Simulation summary

Rh3Pt5 (space group I4/mmm) by r²SCAN → N(E) within ~0.4 eV of E<sub>F</sub> 1.542 states/eV per atom
CaRhGa3 (space group I4mm) by r2SCAN+SOC → N(E) within ~0.4 eV of E<sub>F</sub> 0.447 states/eV per atom
CsAsH2 (space group Cm), neutral Cs vacancy, 48-atom cell by HSE (remark: doubtful: the run may have ended in a false, metastable or unconverged electronic or spin state) → calculated maximum bandgap in the neighbourhood of the Fermi energy 1.587 eV, maximum atom-resolved spin moment 0.174 μ_B
Heusler Co<sub>2</sub>FeGe (space group #225), Mg at the Fe position, on 1 of 8 sublattice sites by MACE-MPA-0 (machine-learned potential) → energy of substitution -0.21 eV
TlNa<sub>2</sub>PO<sub>4</sub> (space group #121), (100) surface, 8.4 Å thick film by r2SCAN+D3(BJ) → electron affinity 3.37 eV
Ag<sub>8</sub>Au<sub>3</sub> (space group #12), (100) surface, 4.4 Å thick film by SevenNet-l3i5 (machine-learned potential) → surface energy γ 1.01 J m⁻²
In2Ga3P5 (space group C2) by r2SCAN+rVV10 → E<sub>form</sub> -0.44 eV atom⁻¹
TiMo2TaSi4 (space group Pmm2), neutral Mo-on-Ti antisite, 32-atom cell, from the pure elements by rSCAN (remark: doubtful: it includes the strain energy of another functional's geometry) → E<sub>f</sub> 1.03 eV
tetragonal rubidium hexaiodotellurate(IV), neutral I on the Te site, cell size N<sub>atoms</sub> = 36 by sX-LDA → calculated maximum bandgap in the neighbourhood of the Fermi energy 0.841 eV, calculated HOMO-LUMO energy gap ΔE<sub>HL</sub> 0.841 eV, cell spin magnetic moment 1 μ_B, maximum atom-resolved spin moment 0.306 μ_B [experiment: undoped Rb2TeI6 (P4/mnc): optical gap = 1.43 eV (optical)]
InCoTi<sub>2</sub> (space group #2), Al at the Co position, on 1 of 6 sublattice sites by r2SCAN+rVV10 (remark: doubtful: the average over energy may be far from the value at the Fermi level itself, and can even change the other way) → N(E) within ~0.4 eV of E<sub>F</sub> 0.766 states/eV per atom
Ta<sub>2</sub>Se<sub>3</sub>Te (space group #187) by LAK → N(E) within ~0.4 eV of E<sub>F</sub> 0.674 states/eV per atom
AgRu<sub>2</sub>Y<sub>4</sub>, slab model of the (0001) surface, roughly 8 angstroms thick, using the ordered phase's crystallographic axes, outermost yttrium atoms replaced by erbium by GGA-PBEsol → work function Φ 2.71 eV
Cu4InSb (space group F-43m), neutral Sb-on-Cu antisite, 24-atom cell, from the pure elements by DFT-LDA (remark: doubtful) → E<sub>f</sub> 1.53 eV
hcp barium metal (space group #194), (0001) surface, 7.1 Å thick film by GGA-PBEsol → surface energy γ 0.36 J m⁻²
Y2TaNbSi2 (space group P-4m2), neutral H interstitial, 24-atom cell, from the pure elements by GGA-PBEsol → E<sub>f</sub> -1.08 eV
rock-salt lead(II) selenide (space group #225), Ni at the Pb position, on 1 of 16 sublattice sites by r²SCAN → cell spin magnetic moment 2 μ_B, maximum atom-resolved spin moment 1.403 μ_B